Calculated properties

Within DFT-PBEsol, Mo₆PbS₈ Chevrel phase (+1.2% isotropic strain within the (0001) plane) is found to have an energy relative to the unstrained cell of 2.141 meV/atom and a mean in-plane stress, positive in tension of 1.576 GPa. ScTaGa2As2 (F222) was studied in DFT-PBEsol, where its formation energy equals -0.5 eV/atom. As measured, W0.5Mo0.5Se2 (monolayer, P63/mmc) has an optical gap of 1.57 eV (monolayer, 300 K, photoluminescence). Within r2SCAN+D3(BJ), ordered W₀.₅Mo₀.₅Se₂ (#51) is found to have a calculated band gap of 1.0 eV. ordered BaZr₀.₅Ti₀.₅O₃ (#123) (external pressure of 12 GPa) was studied in DFT-PBEsol (remark: doubtful), where its electron effective mass equals 0.62 m_e. Within DFT (LDA), ordered Na₀.₅Li₀.₅Ta₀.₅Nb₀.₅O₃ (#146) (+1% isotropic strain within the (10-10) plane) is found to have a calculated band gap of 3.1 eV. Within DFT-PBEsol, SnSi₄CGe₄ (#8) is found to have a lattice constant a of 12.81 Å, a lattice constant b of 3.782 Å, a lattice constant c of 9.382 Å, a density of 4.478 g/cm³, a mean distance to the nearest neighbour of 2.238 Å and a β of the conventional cell of 119.5 °. TiCr₃O₆ (#146) was studied in PET-OMat-S (machine-learned potential), where its bulk modulus equals 166 GPa. Within HSE06@PBE, GeSi₅C₆ (#156) (in the SnSi₅C₆ lattice) is found to have a calculated band gap of 2.7 eV.